* Al$_{8}$Cu$_{3}$Rh (space group C2): DFT (LDA) N(E) within ~0.4 eV of E$_{F}$ 0.364 states/eV per atom
* AlTi$_{2}$O$_{4}$ (space group Fd$\bar{3}$m), at a pressure of 12 GPa: rSCAN N(E) within ~0.4 eV of E$_{F}$ 0.455 states/eV per atom
* Nb$_{6}$Zr$_{2}$C$_{3}$N$_{5}$ (space group P3m1), (0001) plane strained biaxially by +1.5%: DFT-PBE N(E) within ~0.4 eV of E$_{F}$ 0.538 states/eV per atom, ΔE vs. the undeformed cell 7.006 meV/atom, average of the two in-plane principal stresses (tension taken as positive) 5.814 GPa
* Sc3B5As8 (space group Pm): DFT (r2SCAN) N(E) within ~0.4 eV of E$_{F}$ 0.218 states/eV per atom
* MoSn3S7Te (space group R3m): DFT (r2SCAN) N(E) within ~0.4 eV of E$_{F}$ 0.467 states/eV per atom
* Pt4S3Se5 (space group P3m1), P3m1 order with 12% unlike pairs: DFT (LDA) N(E) within ~0.4 eV of E$_{F}$ 0.196 states/eV per atom
* CGeSi (space group P3m1): DFT-PBEsol N(E) within ~0.4 eV of E$_{F}$ 0.171 states/eV per atom
* Al$_{9}$WTa$_{2}$ (space group Fmmm): DFT (r2SCAN) N(E) within ~0.4 eV of E$_{F}$ 0.258 states/eV per atom
* In$_{2}$PI (space group P3m1), at a pressure of 3 GPa: DFT (LDA) N(E) within ~0.4 eV of E$_{F}$ 0.237 states/eV per atom
* CuInO (space group Cmme): DFT-PBE N(E) within ~0.4 eV of E$_{F}$ 0.143 states/eV per atom
* Al$_{3}$RhRu$_{2}$ (space group Pmmm): DFT (r2SCAN) (remark: doubtful) N(E) within ~0.4 eV of E$_{F}$ 0.506 states/eV per atom
* Ni$_{5}$Ba$_{2}$Ge$_{4}$ (space group C2/m), (010) plane strained biaxially by +1.6%: DFT-PBEsol N(E) within ~0.4 eV of E$_{F}$ 0.598 states/eV per atom, ΔE vs. the undeformed cell 4.418 meV/atom, average of the two in-plane principal stresses (tension taken as positive) 2.284 GPa
* NbTaC$_{2}$ (space group C2/m), at the lattice parameters of TaWC$_{2}$: LAK N(E) within ~0.4 eV of E$_{F}$ 0.312 states/eV per atom
* cubic spinel Rh$_{2}$CuO$_{4}$: DFT-PBE (remark: doubtful) N(E) within ~0.4 eV of E$_{F}$ 0.659 states/eV per atom, spin polarisation near the Fermi level -19.44 %
* TaHfN (space group Pmn2$_{1}$), Pmn21 ordering, 50% unlike pairs: optB88-vdW N(E) within ~0.4 eV of E$_{F}$ 0.317 states/eV per atom
* TeMo$_{3}$O$_{12}$ (space group Pm): DFT (r2SCAN) (remark: doubtful) N(E) within ~0.4 eV of E$_{F}$ 0.069 states/eV per atom
* Hf$_{3}$Si$_{3}$As$_{8}$ (space group Imm2): DFT (r2SCAN) N(E) within ~0.4 eV of E$_{F}$ 0.309 states/eV per atom
* Ni$_{3}$Pt$_{2}$CoSi$_{6}$ (space group P4mm), (001) plane strained biaxially by -0.5%: DFT (r2SCAN) N(E) within ~0.4 eV of E$_{F}$ 0.249 states/eV per atom
* AgO2 (space group Fd-3m): WC (remark: doubtful) N(E) within ~0.4 eV of E$_{F}$ 1.096 states/eV per atom
* VTiO$_{4}$ (space group Pmn2$_{1}$), +1.5% (001) biaxial strain, out-of-plane dimension fixed: DFT-PBEsol N(E) within ~0.4 eV of E$_{F}$ 0.354 states/eV per atom, spin polarisation near the Fermi level 90.23 %, maximum local spin moment 0.780 μ_B, ΔE vs. the undeformed cell 6.898 meV/atom, average of the two in-plane principal stresses (tension taken as positive) 7.283 GPa
* Bi$_{2}$Y$_{2}$SbCl (space group P3m1): r²SCAN+rVV10 N(E) within ~0.4 eV of E$_{F}$ 0.672 states/eV per atom
* NbTi$_{2}$N$_{3}$ (space group C2/m), strained +1.2% in shear between [010] and [100]: revPBE N(E) within ~0.4 eV of E$_{F}$ 0.420 states/eV per atom
* Ru2CoNiSi8 (space group Cm), -3% uniaxial strain along [001], other dimensions held: DFT-PBEsol N(E) within ~0.4 eV of E$_{F}$ 0.284 states/eV per atom, ΔE vs. the undeformed cell 11.86 meV/atom, σ (uniaxial, tension positive) -9.554 GPa
* manganese diboride (space group P6/mmm), (0001) plane strained biaxially by +2.25%: DFT (r2SCAN) N(E) within ~0.4 eV of E$_{F}$ 0.130 states/eV per atom, maximum local spin moment 2.891 μ_B [measured: unstrained MnB2 (P6/mmm): ordered moment = 2.6 μB (powder, for Mn, neutron diffraction)]
* Nb$_{3}$AsP$_{2}$ (space group Cm), Cm ordering, 25% unlike pairs: DFT-PBE N(E) within ~0.4 eV of E$_{F}$ 0.287 states/eV per atom
* MoTa$_{5}$C$_{6}$ (space group C2/m), strained +3.6% in shear between [010] and [001]: revPBE N(E) within ~0.4 eV of E$_{F}$ 0.343 states/eV per atom
* Ni$_{4}$YB (space group P6/mmm), -1.5% axial strain in the [11$\bar{2}$0] direction: DFT-PBEsol N(E) within ~0.4 eV of E$_{F}$ 0.552 states/eV per atom, ΔE vs. the undeformed cell 2.011 meV/atom, σ (uniaxial, tension positive) -3.465 GPa
* Nb$_{5}$TaN$_{6}$ (space group Cm), (001) plane strained biaxially by -1.5%: DFT (LDA) N(E) within ~0.4 eV of E$_{F}$ 0.210 states/eV per atom
* Co9S8 (space group Fm-3m), -1% uniaxial strain along [001]: DFT-PBEsol N(E) within ~0.4 eV of E$_{F}$ 0.394 states/eV per atom, ΔE vs. the undeformed cell 0.959 meV/atom, σ (uniaxial, tension positive) -2.249 GPa
* Si5GeSb8 (space group Pm), +2% uniaxial strain along [100]: DFT (LDA) (remark: doubtful) N(E) within ~0.4 eV of E$_{F}$ 0.302 states/eV per atom
* Cu$_{2}$SSe (space group P3m1), +1.5% (0001) biaxial strain, out-of-plane dimension fixed: vdW-DF2 N(E) within ~0.4 eV of E$_{F}$ 0.319 states/eV per atom
* WNb$_{3}$O$_{8}$ (space group Cmmm), (010) plane strained biaxially by -1%: DFT (r2SCAN) N(E) within ~0.4 eV of E$_{F}$ 0.417 states/eV per atom, ΔE vs. the undeformed cell 4.918 meV/atom, average of the two in-plane principal stresses (tension taken as positive) -6.618 GPa